DFT results

At the mBJ level, MgZn3S3Se (R3m) (+1.5% uniaxial strain along [1-100]) shows a harmonic mean of the directional hole effective masses of 0.581 mₑ. According to PET-OMat-S (machine-learned potential), PbGe (F-43m, #216) (ε_biax = +0.75% in the (110) plane) has an energy difference ΔE with respect to the unstrained lattice of 0.845 meV per atom and a ⟨σ∥⟩ (tension positive) of 0.546 GPa. According to DFT (PBE), Sr2TiMnO6 (P4/mmm, #123) (remark: not the ground state) has a mean atomic volume of 11.8 Å³/atom. According to LDA+U, Ti2N2O (Cmc2_1, #36) (+2% [100] uniaxial strain, lateral dimensions fixed) has a calculated minimum direct energy gap of 2.175 eV. At the DFT (PBEsol) level, Cu2BiS3 (P21/c) (+0.75% uniaxial strain along [100]) shows a largest S–ligand distance in the first coordination shell of 2.281 angstrom and an average transverse strain of -0.272 %. At the AM05 level, TiNbC2 (P4/mmm, #123) (ε_biax = +4.5% in the (001) plane) shows a density of states N(E) averaged over approximately EF ± 0.2 eV of 0.350 states/eV per atom and an average band velocity magnitude at EF of 6.115 10⁵ m/s. According to r2SCAN meta-GGA, WMoO6 (P4/mmm) has a unit-cell edge length a of 3.801 angstrom, a c-axis length of 7.602 angstrom, a volumetric mass density of 5.682 g/cm^3, an average nearest-neighbor distance of 1.899 angstrom, a shortest W–neighbor distance in the first coordination shell of 1.900 angstrom and a largest W–ligand distance in the first coordination shell of 1.905 angstrom. At the r2SCAN meta-GGA level, ZrTi3O8 (P2, #3) (-1.6% strain applied along the [001] axis) shows a mean atomic volume of 10.7 Å³/atom. According to PBE+U, BiFe2CoO6 (P2_1/c, #14) has a net magnetic moment μ of 0.00 Bohr magnetons per atom. According to PET-OMAD-S (machine-learned potential), RbAu5 (P6/mmm, #191) (under +5.4% shear between [1-100] and [11-20]) has an energy difference ΔE with respect to the unstrained lattice of 5.702 meV per atom and a shear component of the stress tensor of 1.592 GPa. Experiment gives unstrained LaMnO3 (perovskite, Pnma) an ordered moment of 3.9 μB (for Mn). At the TPSS level, LaMnO3 (Pnma) (+1.6% biaxial strain in the (001) plane) shows a density of states N(E) averaged over approximately EF ± 0.4 eV of 0.148 states/eV per atom, a DOS spin polarization near EF of 64.90 % and a maximum local spin moment of 3.638 μ_B. At the MACE-MPA-0 (machine-learned potential) level, Zn2PI (R-3m, #166) shows an E_f of -0.17 eV per atom. According to DFT (PBE), TiCo2PtSi4 (Pm, #6) (-3% strain applied along the [100] axis) has a calculated energy band gap of 0.00 eV. Experimentally, LaAlO3 (Pm-3m) has a volume of 11.08 Å³/atom (diffraction). At the SevenNet-l3i5 (machine-learned potential) level, LaAlO3 (P3m1, #156) shows a mean atomic volume of 13.8 Å³/atom. According to DFT-LDA, ZrTi6N7 (R-3m, #166) has a density of states N(E) averaged over approximately EF ± 0.4 eV of 0.417 states/eV per atom. In experiments on ZnO (hexagonal, P63mc) at ambient pressure, the density is 5606 kg/m³ (293 K). In experiments on ZnO (wurtzite, P63mc) at ambient pressure, a = 3.249, c = 5.207 Å (298 K, natural zincite). According to DFT (PBE), ZnO (pressurized to 5 GPa) has a unit-cell edge length a of 3.249 angstrom, a c-axis length of 5.241 angstrom, a volumetric mass density of 5.642 g/cm^3, an average nearest-neighbor distance of 1.980 angstrom, a shortest Zn–neighbor distance in the first coordination shell of 1.980 angstrom and a largest Zn–ligand distance in the first coordination shell of 1.987 angstrom.